Compound; Symmetry; System; Theory; Result; experimental value
beta-tellurium trioxide; -; -; diffusion Monte Carlo on cohesion (with LDA's fixed nodes); E_coh (DMC) 3.24 eV atom⁻¹; -
orthorhombic GeO6Ti2; #72; -; r2SCAN+DMFT at 600 K; proportion of the DMFT states at the poorer bandgap edge belonging to one kind of magnetic ion 0.00 %; -
SrCu2S2; P-3m1; -; DFT-HSE06; calculated smallest direct gap 2.16 eV; -
tetragonal MoO12W4(301) surface; #139; -; DFT-r2SCAN; vacuum work function 4.54 eV; -
orthorhombic Al2GaN3; #36; -; DD-RSH-CAM with spin-orbit coupling; calculated band gap E_g 5.50 eV; Al2GaN3 (alloy, P63mc): band gap = 4.87 eV (film, optical transmittance and reflectance)
trigonal Bi2S5Sr2(0001) surface; #164; -; r2SCAN+rVV10; E_surf 0.14 J/m2; -
hexagonal CoGe2Sc6; #189; -; DFT-r2SCAN; calculated band gap E_g 0.00 eV; -
CaAl2Se2S2; Cccm; -; diffusion Monte Carlo on cohesion (with LDA's fixed nodes, against r2SCAN); diffusion Monte Carlo correction to the cohesive energy 0.01 eV atom⁻¹; -
tetragonal Ga4Sb2SeSn(102) surface; #121; -; r2SCAN+rVV10; E_surf 0.67 J/m2; -
Li3V5O8; R-3m; -; DFT-HSE06; volume per atom 9.2 Å³/atom; -
tetragonal AuI4In; #82; -; the RPA on a reaction (on r2SCAN's orbitals); ΔE_rxn for release of solid I at the RPA level -0.14 eV per I atom; -
Fe7Mo6 mu phase(01-12) surface; -; -; DFT-r2SCAN; vacuum work function 4.44 eV; -
inverse Heusler Fe2CoSi; F-43m; (111) surface; DFT-r2SCAN; E_surf 2.56 J/m2; -
ilmenite nickel titanate; -; -; DFT-r2SCAN; "largest local moment 1.62 μ_B; volume magnetization μ_0M 0.00 T; energy by which FM order is favored over the best competing order -5 meV per magnetic atom"; ordered moment = 2.2 μB (trigonal, for Ni, 4.2 K), saturation moment per atom = 0.446 μB (in a saturating field, 1.5 K, pulsed-field magnetisation)
orthorhombic Si3Tb4Zn; #25; -; DFT-r2SCAN; bulk modulus B 85 GPa; -
orthorhombic Ge6Y5; #63; -; r2SCAN+rVV10; magnetic moment 0.00 μB per atom; -
triclinic AgF6Pb; #2; -; r2SCANh; calculated band gap E_g 2.22 eV; -
hexagonal Al3Hf2Ta2(10-12) surface; #191; -; DFT-r2SCAN; E_surf 2.36 J/m2; -
cubic sodium aluminate; #227; -; derived from AFQMC on cohesion (with the RPA's size correction); electron correlation contribution to the cohesive energy 1.59 eV atom⁻¹; -
BaInO3; Pm-3m; -; DFT-r2SCAN; "crystallographic density D_x 6.58 g/cm³; E_compound − E_competing phases 140 meV/atom; cohesive energy 4.60 eV atom⁻¹; density of states at the Fermi energy 0.61 per eV per atom"; -
orthorhombic AlSe2Sm4; #63; -; r2SCAN+rVV10; volume per atom 28.0 Å³/atom; -
tetragonal Mg3Ni(101) surface; #136; treated as non-magnetic; DFT-r2SCAN; E_surf 1.00 J/m2; -
tetragonal FeZn; #129; -; DFT-r2SCAN; ΔH_f 0.03 eV atom⁻¹; -
tetragonal lithium scandate; #141; -; DFT-r2SCAN; ΔH_f -3.25 eV atom⁻¹; -